Calculated properties

| crystal | symmetry | case | experimental value | theory | remark | result |
|---|---|---|---|---|---|---|
| MgIn2GeN4 | I-42m | -1.5% biaxial strain in the (100) plane, other dimensions held | - | PBEsol | - | energy relative to the unstrained structure 6.142 meV per atom; average in-plane stress (σxx + σyy)/2 (tensile > 0) -4.991 GPa |
| hexagonal ScRhGa | P-6m2 | - | - | PBEsol | without LO-TO splitting | highest-frequency Γ mode without LO–TO splitting 248 cm⁻¹ |
| trigonal InGa5Bi6 | P3m1 | with the lattice vectors of InGa5Sb6 | - | MACE-MPA-0+D3(BJ) (machine-learned potential) | without LO-TO splitting | highest-frequency Γ mode without LO–TO splitting 208 cm⁻¹ |
| orthorhombic Sr2Ag2Al | Immm | - | - | HSE06 | - | mean atomic volume 27.9 Å³/atom |
| K2CdThS4 | P2/m | - | - | PBEsol | - | harmonic average of the effective mass of holes over crystal directions 0.775 m0; isotropic shear modulus μ (Hill approximation) 19.20 GPa; polycrystalline Young's modulus (Hill) 50.03 GPa; maximum zone-centre vibrational frequency of the computational cell 292.6 cm⁻¹; Hill-averaged Poisson ratio 0.303; polycrystalline longitudinal sound velocity 3.910 km/s |
| fluorite-type CoSi2 | Fm-3m | - | - | LDA (VWN) | - | mean density of states in a window of roughly ±0.2 eV centred on EF 0.343 states/eV per atom; ⟨vF⟩ 7.529 10⁵ m/s |
| monoclinic strontium pyrotantalate | C2/m | with the lattice vectors of Ca2Ta2O7 | unstrained Sr2Ta2O7 (Cmcm): band gap 4.6 eV (powder) | HSE06 | - | calculated bandgap energy 6.17 eV |
| orthorhombic Zr6Cr3IrPt2 | Cmmm | - | - | PET-OMat-S (machine-learned potential) | - | bulk modulus B0 141 GPa |
| trigonal RuCu3Ni2 | P3m1 | - | - | vdW-DF-cx | - | total magnetic moment per atom 0.18 μB per atom |
| tetragonal Ni2AuAl | P4/mmm | - | - | RPA@r2SCAN | - | heat of formation -0.36 eV/atom |
| hexagonal Hf2Ti3NbN6 | P-6m2 | - | - | PET-OMAD-S (machine-learned potential) | - | frequency of the lowest Γ-point optical mode (negative values denote imaginary frequencies) 67.43 cm⁻¹ |
| rhombohedral CdHg4Zn3S8 | R3m | - | - | Stillinger-Weber (force field) | - | mean atomic volume 22.9 Å³/atom |
| L21 MgNi2Sb | - | - | - | r²SCAN | without LO-TO splitting | highest-frequency Γ mode without LO–TO splitting 282 cm⁻¹ |
| cubic MgYPdAg | F-43m | - | - | LDA | - | mean density of states in a window of roughly ±0.2 eV centred on EF 0.599 states/eV per atom; ⟨vF⟩ 6.324 10⁵ m/s |
| hexagonal strontium disilicide | P6_3/mmc | - | SrSi2 (P4332): volume 23.26 Å³/atom (diffraction) | OFR2 | - | mean atomic volume 22.8 Å³/atom |
| orthorhombic Pb2Sn2Se2TeS | Pmm2 | - | - | r²SCAN | - | mass per unit volume 6.855 g/cm^3; average nearest-neighbor distance ⟨dNN⟩ 2.929 Å; cell length a 4.322 Å; b-axis lattice constant 6.184 Å; length of lattice vector c 8.787 Å; average bond length from Te to its 6 closest atoms 3.147 Å |
| orthorhombic ZrMoSi | Pnma | - | - | r²SCAN | without LO-TO splitting | highest-frequency Γ mode without LO–TO splitting 401 cm⁻¹ |
| tetragonal ordered ZnSe0.5S0.5 | P-4m2 | 4/4 superlattice | - | r²SCAN | - | mass per unit volume 4.756 g/cm^3; average nearest-neighbor distance ⟨dNN⟩ 2.388 Å; cell length a 3.911 Å; length of lattice vector c 22.07 Å; average bond length from S to its 4 closest atoms 2.351 Å; average bond length from Se to its 4 closest atoms 2.437 Å |
| cubic aluminium nitride | F-43m | (001) biaxial strain, ε = +1% | AlN (F-43m): smallest direct gap 5.93 eV (film, spectroscopic ellipsometry) | TM | - | calculated Eg (direct) 4.121 eV |
| trigonal SrCdS2O8 | P-3m1 | - | - | r2SCAN+rVV10 | - | heat of formation -2.00 eV/atom |
| tetragonal Ti2Pd2Au2InAl | P-4m2 | - | - | r²SCAN | - | mean atomic volume 16.4 Å³/atom |
| triclinic seleninyl difluoride | P1 | at a pressure of 2 GPa | SeOF2 (Pca21) at ambient pressure: volume 16.44 Å³/atom (diffraction) | rVV10 | - | mean atomic volume 14.9 Å³/atom |
| hexagonal BaCdOS | P6_3mc | - | - | r2SCAN+D3(BJ)-ATM | - | average electron effective mass 0.27 m0 |
| cubic RuRh3 | Pm-3m | - | Rh0.75Ru0.25 (alloy, Fm-3m): Debye temperature 396.9 K (calorimetric, from 1.4 to 4.2 K data, low-temperature specific heat) | r²SCAN | - | polycrystalline longitudinal sound velocity 6.586 km/s; isotropic aggregate VS 3.816 km/s; θD from elastic constants 526.8 K |